Task: estimate the hybrid DFT (HSE06) result for Y$_{2}$Ca$_{5}$O$_{7}$ [I4/mmm].
Answer: calculated bandgap energy 0.0 eV

Q: What does HSE06, as a correction to r²SCAN give for a lanthanum(III) selenide(01$\bar{1}$2) slab [R$\bar{3}$c]?
A: The HSE06 E$_{vac}$ − E$_{VBM}$ at the most stable surface is 5.77 eV and the E$_{vac}$ − E$_{C}$ (HSE06) is 2.64 eV.

Task: estimate the DFT (r2SCAN) result for Ir$_{11}$Nd$_{2}$La$_{2}$ [P$\bar{3}$m1].
Answer: volume per atom 19 Å^3/atom

Task: estimate the r²SCAN+rVV10 result for In$_{2}$Mg$_{3}$Cl$_{8}$ [P6$_{3}$mc].
Answer: volume per atom 27 Å^3/atom

Q: What does DFT (r2SCAN) give for Cu$_{4}$Ti$_{5}$ [I4/mmm]?
A: The density ρ is 6.30 g/cm^3, the decomposition energy (negative if stable) is 31 meV per atom, the cohesive energy (E$_{coh}$) is 4.44 eV/atom and the density of states at the Fermi level is 0.88 per eV per atom.

Q: What does DFT (r2SCAN) give for the (001) surface of TaCoNi2 [Pmmn]?
A: The workfunction is 4.8 eV.

Task: estimate the r²SCAN+rVV10 result for a W$_{2}$Nb$_{3}$Si$_{3}$C(210) slab [P4/mmm].
Answer: surface energy γ 2.0 J/m²

Q: What does HSE06+D3 give for AlGaY$_{2}$S$_{6}$ [R3m]?
A: The magnetic moment is 0.0 μ_B/atom.

Task: estimate the DFT (PBEsol) result for a La$_{5}$ON$_{4}$(001) slab [I4/m].
Answer: surface energy γ 0.7 J/m²

Q: What does DFT (r2SCAN) give for Al$_{3}$Np [Pm$\bar{3}$m]?
A: The calculated bandgap energy is 0.0 eV.

Task: estimate the DFT (r2SCAN) result for PtZnTeO$_{6}$ [P312].
Answer: G-modulus 63 GPa and Young's modulus 165 GPa

Q: What does hybrid DFT (HSE06) give for Al$_{4}$PdAg$_{4}$SrSi$_{4}$O$_{18}$ [I4$_{1}$/amd]?
A: The calculated minimum direct energy gap is 3.47 eV.

Task: estimate the DFT (r2SCAN) result for Ca4YSb3 [P-31m].
Answer: density ρ 4.20 g/cm^3, decomposition energy (negative if stable) 63 meV per atom, cohesive energy (E$_{coh}$) 3.62 eV/atom and density of states at the Fermi level 0.34 per eV per atom

Q: What does hybrid DFT (HSE06) give for SiB2N3 [P-6]?
A: The calculated bandgap energy is 2.6 eV.

Task: estimate the hybrid DFT (HSE06) result for Sc$_{2}$AuAgO$_{4}$ [P$\bar{6}$m2].
Answer: calculated bandgap energy 2.6 eV

Task: estimate the DFT (r2SCAN) result for Sn$_{7}$Hg$_{2}$Au$_{6}$Co$_{6}$Nb$_{7}$ [Amm2].
Answer: magnetic moment 0.0 μ_B/atom

Task: estimate the r²SCAN+U+rVV10 result for vanadium pentoxide [Pnma].
Answer: ΔH$_{f}$ -2.2 eV/atom
As measured, V2O5 (Pmmn) has a formation enthalpy of -370.6 kcal/mol (298.15 K).

Q: What does DFT (PBEsol) give for scheelite zirconium germanate?
A: The volume per atom is 10 Å^3/atom.
In experiments on it, the volume is 10.41 Å³/atom (diffraction).

Q: What does DFT-LDA give for Ti$_{36}$GaO$_{18}$ [P3m1]?
A: The volume per atom is 12 Å^3/atom.

Q: What does DFT (PBEsol) give for Ir$_{3}$Os$_{12}$La$_{4}$As$_{49}$ [R$\bar{3}$]?
A: The volume per atom is 18 Å^3/atom.

Task: estimate the DFT (r2SCAN) result for Li3Mn3O8 [P4332].
Answer: density ρ 3.94 g/cm^3, decomposition energy (negative if stable) 43 meV per atom and cohesive energy (E$_{coh}$) 4.72 eV/atom

Task: estimate the DFT (r2SCAN) result for an Al$_{4}$CaSiN$_{6}$(10$\bar{1}$) slab [P2$_{1}$].
Answer: surface energy γ 1.8 J/m²

Q: What does DFT (PBEsol) give for Ti$_{2}$Ge$_{2}$N [P6$_{3}$/mmc]?
A: The magnetic moment is 0.0 μ_B/atom.

Q: What does DFT (r2SCAN) give for In$_{7}$Ag$_{24}$Si [Pm$\bar{3}$m]?
A: The volume per atom is 18 Å^3/atom.

Q: What does the study of doping limits (r²SCAN+rVV10, against HSE06's band edges) give for WSeS [Pnnm]?
A: The depth of the n-type pinning level below the bottom of the conduction band is -1.03 eV.

Q: What does DFT (r2SCAN) give for SrY6TcSi8O28 [P1]?
A: The density ρ is 4.09 g/cm^3 and the cohesive energy (E$_{coh}$) is 6.68 eV/atom.

Task: estimate the derived from HSE06, and from the study of a defect (r²SCAN, against HSE06's band edges, with one trapped carrier's self-interaction removed), and from the study of a defect (r²SCAN, against HSE06's band edges) result for interstitial H in Mg2TiO4 [P4122].
Answer: E$_{form}$(H⁺) at the H donor level 1.98 eV

Task: estimate the hybrid DFT (HSE06) result for Al$_{6}$Mg$_{4}$O$_{12}$S [I$\bar{4}$3m].
Answer: calculated minimum direct energy gap 5.52 eV

Q: What does DFT (r2SCAN) give for Y6Ge4SiTe [P21/m]?
A: The calculated bandgap energy is 0.0 eV.

Task: estimate the RPBE result for a Co$_{3}$MnWTiGe$_{3}$(010) slab [Pmn2$_{1}$].
Answer: RPBE-calculated hydrogen adsorption energy ΔE_H* -0.46 eV, RPBE-calculated oxygen adsorption energy ΔE_O* -0.32 eV and RPBE adsorption energy difference E$_{ads}$(H) − E$_{ads}$(O) -0.13 eV

Task: estimate the rev-vdW-DF2 result for In$_{2}$CuPd [P6$_{3}$/mmc].
Answer: density ρ 8.93 g/cm^3, decomposition energy (negative if stable) 159 meV per atom and density of states at the Fermi level 0.24 per eV per atom

Task: estimate the hybrid DFT (HSE06) result for Re$_{2}$Mo$_{3}$Ba$_{3}$Cs$_{2}$O$_{20}$ [I$\bar{4}$2d].
Answer: calculated minimum direct energy gap 4.71 eV